Calculated properties

Q: What does HSE06@PBE give for Föppl-structure lithium peroxide?
A: The calculated band gap is 4.22 eV.
Measurements on it find an optical gap of 3.0 eV (powder, 295 K, UV/Vis diffuse reflectance).